DFT results

Calculations on rhombohedral Sb with PBE yield an atomic volume of 31.8 Å3/atom. Experimentally, Sb (R-3m) has a volume of 30.21 Å³/atom (299 K, diffraction).

Calculations on NaCuSe (space group P4/nmm) (+0.8% biaxial strain in the (110) plane) with PBE yield a computed band gap Eg of 0.00 eV.